LiFeAs (space group P4/nmm); DFT-r2SCAN; density ρ: 4.85 g/cc; cohesive energy: 3.53 eV/atom; N(EF): 0.08 per eV per atom
HgAu2SnSe4 (space group Pc); r2SCAN+rVV10; K0: 25 GPa
CsMgBr3 (space group P6_3/mmc); r2SCAN+rVV10; heat of formation: -1.91 eV/atom
Gd2FeAl3 (space group R-3m); DFT-r2SCAN; net spin moment: 2.11 μB/atom
NdMg5PdPt2 (space group Amm2); DFT-r2SCAN; heat of formation: -0.70 eV/atom
LiCo2CrO4 (space group P-1); r2SCAN+U; atomic volume: 9.2 Å^3/atom
AgAlSe2 (space group R-3m); DFT-r2SCAN; density ρ: 6.06 g/cc; cohesive energy: 3.50 eV/atom; vs experimental value: AgAlSe2 (chalcopyrite, I-42d): density = 5.07 g/cm³ (X-ray)
LiLaTiO4 (space group P4/nmm); r2SCAN+rVV10; shear modulus: 59 GPa; Young's modulus (Y): 154 GPa
NaCaP (space group Pnma); r2SCAN+rVV10; heat of formation: -0.98 eV/atom
LiCaSbO4 (space group P2/m); DFT-r2SCAN; net spin moment: 0.00 μB/atom
FeRh2Zn (space group P4/mmm); DFT-r2SCAN; net spin moment: 1.15 μB/atom
RbTlPtO2 (space group Imm2); DFT-HSE06; atomic volume: 18.7 Å^3/atom
tetragonal perovskite CsAgF3; DFT-PBE; heat of formation: -1.87 eV/atom
hexagonal SmPO4, temperature: 1200; PET-OMat corrected by r2SCAN, by classical dynamics; mean CLTE, 300 K to 1200 K (MD, DFT-corrected potential): 6.3 ppm/°C
Mn2Ni4GaSi (space group R-3m); DFT-r2SCAN; largest local moment: 3.59 Bohr magnetons; net magnetization: 1.11 T; Fermi-level spin polarization magnitude: 35 %; ferromagnetic stabilization energy relative to the lowest competing magnetic order: 83 meV per magnetic atom
FeNiAs2 (space group Pmma); DFT-r2SCAN; net spin moment: 0.00 μB/atom
Ca2PbO4 (space group Pbam); DFT-r2SCAN; heat of formation: -2.36 eV/atom
PSOF7 (space group P1); r2SCAN+D4; density ρ: 2.43 g/cc; decomposition energy (negative if stable): 20 meV per atom
Y2Fe6Be11 (space group R-3m), no spin; DFT-r2SCAN; density ρ: 4.98 g/cc; cohesive energy: 4.01 eV/atom; N(EF): 0.85 per eV per atom
TlBa2TaO6 (space group R-3); DFT-r2SCAN; net spin moment: 0.00 μB/atom
BaPtCl6 (space group R-3); DFT-HSE06; calculated smallest direct gap: 3.26 eV
Na3Fe5O9 (space group C2/c); r2SCAN+U; largest local moment: 3.98 Bohr magnetons; net magnetization: 0.00 T; ferromagnetic stabilization energy relative to the lowest competing magnetic order: -247 meV per magnetic atom
BaSrCdP2 (space group Cmc2_1); HSEsol; heat of formation: -1.05 eV/atom
CuScS2 (space group P1); DFT-r2SCAN; heat of formation: -1.47 eV/atom
Ta3RhB4 (space group Pmmm); DFT-PBE; net spin moment: 0.00 μB/atom
CaBeAsH (space group P3m1); r2SCAN+rVV10; heat of formation: -0.88 eV/atom
MnCrO4 (space group Cmmm); r2SCAN+rVV10; heat of formation: -2.14 eV/atom
RbCoMn3O8 (space group Cm); r2SCAN+rVV10; density ρ: 5.41 g/cc; cohesive energy: 5.00 eV/atom
Hf4AuTe2 (space group I4/mmm); the learned potential PET-MAD, at its own relaxed structure and not DFT's; volume after relaxation with a machine learning potential: 23.23 Å^3/atom; ML-potential energy of formation for structures optimised with the same potential: -0.629 eV/atom; energy relative to competing phases from a machine-learning potential at its own optimized geometries: 51 meV per atom
KSbO3 (space group I4_132); DFT-r2SCAN; density ρ: 4.65 g/cc; decomposition energy (negative if stable): 133 meV per atom; cohesive energy: 4.04 eV/atom
NaNiInF6 (space group P321); r2SCAN+U; density ρ: 4.38 g/cc; decomposition energy (negative if stable): 14 meV per atom
NaOH (space group C2/c); DFT-PBE; atomic volume: 11.8 Å^3/atom; vs experimental value: NaOH (P21/m): volume = 10.98 Å³/atom (diffraction)